red bronze KMo3O9 (C2/m) by PBE+U => volume 15.1 Å³/atom; vs expt.: volume = 13.59 Å³/atom (diffraction)
molybdenum(III) sulfide (P21/m) by r²SCAN => ΔE_f -0.82 eV atom⁻¹; vs expt.: formation enthalpy = -99 kcal/mol (298 K)
B2 ScRh (Pm-3m) by B3LYP => volume 17.0 Å³/atom; vs expt.: volume = 16.45 Å³/atom (diffraction)
hcp Sc (P63/mmc) by MS2 => m_spin(Sc) 0.39 μ_B
MgTe2O5 (Pbcn) by r2SCAN+D4 => static ε_r 14.7; vs expt.: static permittivity = 10.5 (ceramic, at 5.3 GHz)
tetragonal ferrous telluride (P4/nmm) by r2SCAN+D3 (remark: D3 may have made this false; in its own antiferromagnetic order) => magnetization M 0.00 μB/atom
tetragonal CsPb2Br5 by vdW-DF-cx => lattice parameter along the a axis 8.420 Å, lattice constant c 14.963 Å; vs expt.: a = 8.48, c = 15.25 Å (body-centered tetragonal, 300 K)
MgCu2 (Fd-3m) by PBEsol, at 300 K with vibrations, on the crystal relaxed again in that => volume 14.1 Å³/atom; vs expt.: volume = 14.42 Å³/atom (diffraction)
LiYbW2O8 (P2/c) by r2SCAN+rVV10, corrected for spin-orbit coupling => ΔE_f -2.69 eV atom⁻¹
Ta3N5 (Cmcm) by vdW-DF3-opt2 => volume 12.8 Å³/atom; vs expt.: volume = 12.73 Å³/atom (diffraction)
HoPO4 (I41/amd) by r²SCAN => single-crystal elastic constant C33 388 GPa, single-crystal elastic constant C44 79.9 GPa, single-crystal elastic constant C66 19.6 GPa
B2 MgAg by revTPSS => bulk modulus B_0 73 GPa; vs expt.: bulk modulus = 67.6 GPa (beta', single crystal, 150 K, from single-crystal elastic constants)